## AlB2-type yttrium diboride, Cr substitutional on Y (CrY), 1/8 substitution
SevenNet-l3i5 (machine-learned potential) results
substitution energy: 1.40 eV

## CaInO2Cl (space group C2/m), (100) surface, 5.4 Å film
DFT-HSE06 results
ionization energy: 7.51 eV

## (100) tetragonal SrAg2GaGe surface (space group I4mm, tetragonal), d_slab = 9.0 Å
DFT-HSE06 results
density of states within about 0.2 eV of the Fermi level: 0.255 states/eV per atom

## triclinic LiMgRh2Zn2 (space group P1, triclinic)
DFT-r2SCAN results
density: 7.359 g/cm³
mean distance to the nearest neighbour: 2.599 Å
lattice constant a: 5.172 Å
lattice constant b: 5.174 Å
lattice constant c: 6.715 Å
mean distance from Mg to its 14 nearest neighbours: 2.814 Å

## NiAuSn2 (space group Pmmn), (100) surface, 3.8 Å film
DFT-r2SCAN results
density of states within about 0.2 eV of the Fermi level: 0.638 states/eV per atom

## Ir3Ni (space group P4/mmm)
r2SCAN+SOC results
density of states within about 0.4 eV of the Fermi level: 1.052 states/eV per atom

## Cd4Se3Te (space group P-4m2), neutral Te vacancy, 32-atom cell, from the pure elements
r2SCAN+D3(BJ)-ATM results
formation energy: 2.85 eV

## orthorhombic Mn3Pt2Ni5 (space group Pmmm, orthorhombic)
DFT-r2SCAN results
net magnetic moment: 1.59 μB/atom

## rhombohedral PdBi2MnO6 (space group R3, rhombohedral), Cr substitutional on Mn (CrMn), 1/4 substitution
DFT-PBEsol results
remark: not the ground state
substitution energy: -0.14 eV

## Ni2InSn2, (100) film, t_film ≈ 9 Å, surface ∥ parent {100}_tet, Sb replacing the outermost Sn
DFT-r2SCAN results
work function: 4.44 eV

## (11-20) trigonal RbHgBiBr6 surface (space group P312, trigonal), d_slab = 14.6 Å
DFT-r2SCAN results
ionization energy: 7.06 eV

## WZ aluminum arsenide
PET-OMAD-S (machine-learned potential) results
volume: 22.9 Å³/atom
experimental value: AlAs (F-43m): volume = 22.67 Å³/atom (diffraction)

## SrSbO2Cl (space group Cmcm)
DFT-HSE06 results
formation energy: -2.17 eV/atom

## (11-20) trigonal MgLaCuP2 surface (space group P3m1, trigonal), d_slab = 6.2 Å
DFT-r2SCAN results
electron affinity: 3.20 eV

## monoclinic Cd3PCl3 (space group Pm, monoclinic), S substitutional on P (SP), 1/4 substitution
DFT-r2SCAN results
lattice constant a: 6.984 Å
lattice constant b: 4.349 Å
lattice constant c: 7.149 Å
mean distance from the doped site to its 4 nearest neighbours: 2.538 Å
change in volume per atom: 2.489 %

## monoclinic HfTaSnSe6 (space group Cm, monoclinic), sheet, 1 layer thick
rVV10 results
density of states within about 0.2 eV of the Fermi level: 0.293 states/eV per atom

## monoclinic W4Mo3 (space group C2/m, monoclinic)
EAM (force field) results
bulk modulus: 292 GPa

## orthorhombic Pt2NiCu5 (space group Pmmm, orthorhombic), neutral Cu-on-Pt antisite (CuPt), relative to the pure elements, supercell of 32 atoms
DFT-PBEsol results
formation energy: 0.40 eV

## cubic Ti8Mo4NiRh3 (space group Pm-3m, cubic)
DFT-r2SCAN results
density: 7.913 g/cm³
mean distance to the nearest neighbour: 2.683 Å
lattice constant a: 6.197 Å
mean distance from Ni to its 8 nearest neighbours: 2.682 Å
mean distance from Rh to its 8 nearest neighbours: 2.684 Å

## monoclinic Zr4Te3Se (space group Pm, monoclinic)
mBEEF results
volume: 23.3 Å³/atom

## As3Se2 (space group C2/m)
rev-vdW-DF2 results
computed band gap: 0.00 eV
experimental value: As3Se2 (amorphous): optical gap = 1.85 eV (film, unimplanted, optical absorption)

## rhombohedral MnGa (space group R-3m, rhombohedral)
r2SCAN+rVV10 results
density of states within about 0.4 eV of the Fermi level: 0.583 states/eV per atom
spin polarisation near the Fermi level: -36.16 %
largest spin moment on one atom: 3.364 μB

## (100) monoclinic Ga4AlN3P2 surface (space group C2, monoclinic), d_slab = 15.4 Å
DFT-PBEsol results
ionization energy: 5.41 eV

## orthorhombic Li3Ag2Cu (space group Amm2, orthorhombic)
AM05 results
remark: doubtful: it includes the strain energy of another functional's geometry
formation energy: -0.05 eV/atom